{"compound": "zirconium(IV) silicate (ZrSiO4)", "space_group": "R-3m", "method": "rigid-ion Morse (force field)", "atomic volume [A^3/atom]": 10, "experimental value": "ZrSiO4 (I41/amd): volume = 10.91 Å³/atom (diffraction)"}
{"compound": "GaB12C2", "space_group": "R-3m", "method": "DFT-PBEsol", "atomic volume [A^3/atom]": 8}
{"compound": "Sc5AlN6", "space_group": "C2/m", "system": "-2% isotropic strain within the (001) plane", "method": "SevenNet-0 (machine-learned potential)", "atomic volume [A^3/atom]": 11}
{"compound": "zinc-blende boron monophosphide", "method": "PBEsol+D3", "atomic volume [A^3/atom]": 12, "experimental value": "volume = 11.68 Å³/atom (diffraction)"}